Compound, Symmetry, System, measured, Functional, Cell volume per atom [Å^3/atom]
Na2SrOsO6, Fm-3m, -, -, DFT-r2SCAN, 15.2
Hf2TiCN2, I4/mmm, -, -, DFT-r2SCAN, 11.3
alpha-vanadia, -, -, "volume 12.80 Å³/atom (292 K, diffraction)", MS1, 13.0
platinum ditelluride, Pnnm, -, PtTe2 (P-3m1): volume 24.43 Å³/atom (diffraction), DFT-r2SCAN, 26.0
Sc2V2O7, C2/m, -, -, DFT-PBEsol, 12.6
TiTa, P2_1/m, -, -, PET-OMat-S (machine-learned potential), 17.8
NbPt3, I4/mmm, -, NbPt3 (P21/m): volume 15.35 Å³/atom (diffraction), PET-OMat-S (machine-learned potential), 16.0
Nb4N3, R-3m, -, -, DFT-HSE06, 11.8
HfIr2Ga, I4/mmm, -0.8% biaxial strain in the (001) plane, -, DFT-HSE06, 15.4
calcite-type SrCO3, R-3c, -, SrCO3 (Pnma): volume 12.95 Å³/atom (diffraction), DFT-r2SCAN, 14.5
ZrIrCuZn, I-4m2, -, -, BEEF-vdW, 15.9
Pd8B3C, P422, -, -, DFT-r2SCAN, 11.8